Computed values

Task: estimate the PET-OMat-S (machine-learned potential) result for BaSrZnGa (R3m, no. 160) (remark: without LO-TO splitting).
Answer: highest optical phonon frequency at Γ 162 cm⁻¹

Q: What does MACE-MPA-0 (machine-learned potential) give for Rh4Ni (I4/m, no. 87) (pressurized to 2.5 GPa) (remark: without LO-TO splitting)?
A: The highest optical phonon frequency at Γ is 202 cm⁻¹.

Q: What does r²SCAN give for D022 titanium trialuminide (remark: without LO-TO splitting)?
A: The highest optical phonon frequency at Γ is 361 cm⁻¹.

Task: estimate the DFT-LDA result for CdI2-type germanium(II) iodide ((0001) in-plane biaxial strain of +1.5%) (remark: without LO-TO splitting).
Answer: highest optical phonon frequency at Γ 174 cm⁻¹

Q: What does r²SCAN give for B2 AuMg ((001) in-plane biaxial strain of +2.25%) (remark: without LO-TO splitting)?
A: The highest optical phonon frequency at Γ is 195 cm⁻¹.

Task: estimate the DFT-LDA result for rock-salt cadmium monosulfide (Fm-3m, no. 225) ((110) in-plane biaxial strain of +1%) (remark: without LO-TO splitting).
Answer: highest optical phonon frequency at Γ 147 cm⁻¹
In the lab, CdS (F-43m) shows a highest zone-centre phonon of 246 cm⁻¹ (film, 4.1 nm, 100 K, in situ resonant Raman).

Task: estimate the GGA-PBEsol result for Pd2CuSn4 (R-3m, no. 166) ([0001]–[1-100] shear strain: +3.6%) (remark: without LO-TO splitting).
Answer: highest optical phonon frequency at Γ 222 cm⁻¹

Task: estimate the rVV10 result for MoTeS4 (P2/m, no. 10) (remark: doubtful: it relaxed to a cell whose proportions differ from the given one's by over 8%; without LO-TO splitting).
Answer: highest optical phonon frequency at Γ 302 cm⁻¹

Task: estimate the GFN1-xTB (tight binding) result for SiGe (Amm2, no. 38) ([100]–[001] shear strain: +1.5%) (remark: without LO-TO splitting).
Answer: highest optical phonon frequency at Γ 431 cm⁻¹
In the lab, Si0.5Ge0.5 (diamond-type random alloy, Fd-3m) shows a highest zone-centre phonon of 490 cm⁻¹ (film, 300 K, Raman scattering).

Q: What does GGA-PBEsol give for Al4PAs3 (R3m, no. 160) ((0001) in-plane biaxial strain of +1%) (remark: without LO-TO splitting)?
A: The highest optical phonon frequency at Γ is 428 cm⁻¹.

Q: What does r²SCAN give for CsLuSe2 (P-3m1, no. 164) (remark: without LO-TO splitting)?
A: The highest optical phonon frequency at Γ is 170 cm⁻¹.

Task: estimate the GGA-PBEsol result for CsRbAu2Te2Se4 (C2, no. 5) (+1% strain along the [100] axis, no transverse cell relaxation) (remark: without LO-TO splitting).
Answer: highest optical phonon frequency at Γ 228 cm⁻¹

Q: What does vdW-DF give for LiRuIn2 (Fm-3m, no. 225) (remark: without LO-TO splitting)?
A: The highest optical phonon frequency at Γ is 282 cm⁻¹.

Task: estimate the PET-OMat-S (machine-learned potential) result for Ta2Nb2AsSb3 (Pmm2, no. 25) (remark: without LO-TO splitting).
Answer: highest optical phonon frequency at Γ 242 cm⁻¹

Task: estimate the HSE result for WPdNi4 (F-43m) (remark: without LO-TO splitting).
Answer: highest optical phonon frequency at Γ 447 cm⁻¹

Task: estimate the HSE result for Ca2BiBr (R-3m) (remark: without LO-TO splitting).
Answer: highest optical phonon frequency at Γ 199 cm⁻¹

Task: estimate the HSE result for PdNi2Al (P4/mmm, no. 123) (remark: without LO-TO splitting).
Answer: highest optical phonon frequency at Γ 291 cm⁻¹

Q: What does PET-MAD-S 1.6 (machine-learned potential) give for sphalerite (zinc monosulfide) ((110) in-plane biaxial strain of +1.6%) (remark: without LO-TO splitting)?
A: The highest optical phonon frequency at Γ is 270 cm⁻¹.
As measured, unstrained ZnS (F-43m) has a highest zone-centre phonon of 277 cm⁻¹ (Raman scattering at room temperature).

Q: What does PET-OMAD-S+D3(BJ) (machine-learned potential) give for BF2 (P21/c) (at 2 GPa) (remark: doubtful: it relaxed to a cell whose proportions differ from the given one's by over 8%; without LO-TO splitting)?
A: The highest optical phonon frequency at Γ is 1402 cm⁻¹.

Q: What does GGA-PBEsol give for Sr3CaO4 (Pm-3m, no. 221) (remark: without LO-TO splitting)?
A: The highest optical phonon frequency at Γ is 336 cm⁻¹.

Task: estimate the r²SCAN result for Ga4B2As3Sb3 (P3m1, no. 156) ((0001) in-plane biaxial strain of +0.5%) (remark: without LO-TO splitting).
Answer: highest optical phonon frequency at Γ 631 cm⁻¹

Task: estimate the Stillinger-Weber (force field) result for CdHg2SeTe2 (I-4m2, no. 119) (remark: without LO-TO splitting).
Answer: highest optical phonon frequency at Γ 203 cm⁻¹

Q: What does r²SCAN give for YSc2In2N5 (R-3m, no. 166) ((0001) in-plane biaxial strain of -0.75%) (remark: without LO-TO splitting)?
A: The highest optical phonon frequency at Γ is 629 cm⁻¹.

Q: What does CHGNet 0.3.0 (machine-learned potential) give for NbVB8 (C2/m, no. 12) (pressurized to 3 GPa) (remark: without LO-TO splitting)?
A: The highest optical phonon frequency at Γ is 894 cm⁻¹.

Task: estimate the r²SCAN result for HfTiZnIn (P4mm, no. 99) ((001) in-plane biaxial strain of +1.2%) (remark: without LO-TO splitting).
Answer: highest optical phonon frequency at Γ 223 cm⁻¹

Q: What does GGA-PBEsol give for Li2AlBS4 (I-4, no. 82) (remark: without LO-TO splitting)?
A: The highest optical phonon frequency at Γ is 637 cm⁻¹.

Task: estimate the GGA-PBEsol result for Lu2AsBi (R-3m, no. 166) ((0001) plane strained biaxially by +2.4%, remaining dimensions unchanged) (remark: without LO-TO splitting).
Answer: highest optical phonon frequency at Γ 156 cm⁻¹

Q: What does PET-OMAD-S (machine-learned potential) give for Re3Ru5 (P-6m2, no. 187) (remark: without LO-TO splitting)?
A: The highest optical phonon frequency at Γ is 236 cm⁻¹.

Task: estimate the GGA-PBEsol result for M'-yttrium orthotantalate ((100) in-plane biaxial strain of +1%) (remark: without LO-TO splitting).
Answer: highest optical phonon frequency at Γ 798 cm⁻¹
When unstrained YTaO4 (M' (modified monoclinic), P2/c) is measured, the highest zone-centre phonon is 818 cm⁻¹ (powder, Raman-active modes only, Raman spectroscopy).

Task: estimate the r²SCAN result for LaAuSe2 (Pnnm, no. 58) ((010) in-plane biaxial strain of -3%) (remark: without LO-TO splitting).
Answer: highest optical phonon frequency at Γ 230 cm⁻¹

Task: estimate the GGA-PBEsol result for CuAgCl2 (P-4m2, no. 115) (remark: without LO-TO splitting).
Answer: highest optical phonon frequency at Γ 240 cm⁻¹

Q: What does GGA-PBEsol give for LiAgIn2Se3Te (P1) (remark: without LO-TO splitting)?
A: The highest optical phonon frequency at Γ is 337 cm⁻¹.